Computed values

* MoRu$_4$ (P$\bar{6}$m2, hexagonal), Co dopant on a Ru site (Co$_{Ru}$) (site 3 of 5), x_Co = 12.5%: LDA density of states within about 0.4 eV of the Fermi level 1.000 states/eV per atom, spin polarisation near the Fermi level -1.20 %, largest spin moment on one atom 0.945 μB
* L10-ordered MnGa(101) slab, 8.7 Å thick film: PBE+rVV10L (remark: doubtful: it includes the strain energy of another functional's geometry) surface energy 1.59 J/m2
* Hg$_3$Zn$_3$Se$_3$Te$_2$S (P31m, trigonal): r²SCAN+D3(BJ) hole mass (harmonic mean over directions) 0.135 m_e, shear modulus (Hill average) 19.28 GPa, Young's modulus (Hill average) 51.82 GPa, highest zone-centre vibration of the computed cell 284.6 cm⁻¹, energy of mixing from HgZnSeTe and HgZnSeS in the P3m1 structure -8.023 meV/atom, Poisson's ratio (Hill average) 0.344
* Ti$_2$W$_3$ (C2/m, monoclinic): EAM (force field) volume 16.7 Å³/atom
* Na$_2$Te(110) slab (Fm$\bar{3}$m, cubic), 10.2 Å thick film: LDA electron affinity 2.42 eV
* RuIr(11$\bar{2}$0) slab (R$\bar{3}$m, rhombohedral), 8.1 Å thick film: revPBE work function 4.42 eV
* MnP-type PdGe(001) slab (Pnma, orthorhombic), 12.7 Å thick film: PBE work function 4.46 eV
* Fe(001) slab (Fm$\bar{3}$m, cubic), 13.6 Å thick film: PET-MAD-S 1.6 (machine-learned potential) surface energy 3.62 J/m2; vs experimental value: Fe (phase not stated): mean surface energy = 2.08 J/m² (at the melting point)
* SnGeTe$_2$(010) slab (Cm, monoclinic), 8.6 Å thick film: LDA ionization energy 4.62 eV
* PbRuO$_3$ (I4/mcm, tetragonal): PBE (remark: doubtful: it includes the strain energy of another functional's geometry) formation energy -0.98 eV/atom
* wulfenite (PbMoO$_4$): r²SCAN+rVV10 volume 14.7 Å³/atom; vs experimental value: volume = 14.88 Å³/atom (diffraction)
* InAs, (110) film, about 9 Å thick: MS2 electron affinity 3.99 eV
* GeSnSSe (R3m, rhombohedral): r2SCAN (remark: doubtful: it relaxed to a cell whose proportions differ from the given one's by over 8%) volume 24.8 Å³/atom
* L10 CoNi(110) slab (P4/mmm, tetragonal), 8.6 Å thick film: PBEsol surface energy 2.81 J/m2
* SiGe$_2$N$_4$ (Imma, orthorhombic): PBE+D3(BJ) (remark: doubtful: it includes the strain energy of another functional's geometry) formation energy -0.52 eV/atom
* B$_6$N$_3$AsP$_2$ (Cm, monoclinic): PBEsol formation energy -0.31 eV/atom
* ZrSn$_2$S$_6$, ultrathin sheet: PBEsol ionization energy 6.58 eV
* alpha-SnO (P4/nmm), neutral H interstitial, under -0.75% of biaxial strain in the (001) plane, 32-atom cell, O-rich: SevenNet-l3i5 (machine-learned potential) (remark: doubtful: it includes the strain energy of another functional's geometry) formation energy 1.02 eV
* orthorhombic GeS, ultrathin sheet, 3-layer-thick film: r2SCAN electron affinity 3.51 eV; vs experimental value: GeS (Pnma): electron affinity = 4.11 eV (photoemission ionisation energy minus band gap)
* ZrTi3N4 (P4/mmm), (110) surface, 10.8 Å film: PBEsol surface energy 1.38 J/m2
* BiSb$_3$Se$_2$Te$_4$, neutral Sb-on-Se antisite (Sb$_{Se}$) (next to 1 Bi and 5 Sb) in a sheet, 20-atom host supercell: revPBE computed widest gap near the Fermi level 0.412 eV, computed gap between filled and empty levels 0.000 eV
* HfGeO$_4$ (I4$_1$/a, tetragonal): PBE0@PBE computed widest gap near the Fermi level 6.747 eV, computed gap between filled and empty levels 6.747 eV
* TaWN2 (P3m1): PBEsol volume 12.3 Å³/atom
* Ag$_3$Sb (Pmmn, orthorhombic): PBE density of states within about 0.2 eV of the Fermi level 0.214 states/eV per atom
* PtTe(11$\bar{2}$0) slab (R$\bar{3}$m, rhombohedral), 5.9 Å thick film: WC work function 4.59 eV
* Zr$_2$SiGeO$_8$ (C2, monoclinic), neutral O vacancy (V$_{O}$) (next to 1 Si), 24-atom host supercell: r2SCAN mean outward shift of the defect site's first shell of neighbours -0.176 Å, largest shift of a host atom 0.178 Å
* Mn$_2$ZnS$_3$(001) slab (Immm, orthorhombic), 5.3 Å thick film: PBEsol (remark: not the ground state) net magnetic moment 1.53 μB/atom
* wurtzite CdTe(10$\bar{1}$0) slab (P6$_3$mc, hexagonal), 7.9 Å thick film: HSE06@PBE electron affinity 3.59 eV; vs experimental value: CdTe (zinc blende, F-43m): electron affinity = 4.28 eV (300 K)
* MgSiO$_3$(100) slab (C2/m, monoclinic), 18.5 Å thick film: PBE+D3(BJ) (remark: doubtful: it includes the strain energy of another functional's geometry) surface energy 0.47 J/m2
* Ni$_2$Cu (P$\bar{3}$m1, trigonal), neutral Ni-on-Cu antisite (Ni$_{Cu}$), 27-atom host supercell, Ni-rich regime: PBE formation energy 0.09 eV
* InGaAlP$_3$(010) slab (Cm, monoclinic), 5.9 Å thick film: HSE06@PBE electron affinity 4.70 eV
* BiSeCl(010) slab (Pnma, orthorhombic), 8.3 Å thick film: PBEsol+D3(BJ) ionization energy 5.60 eV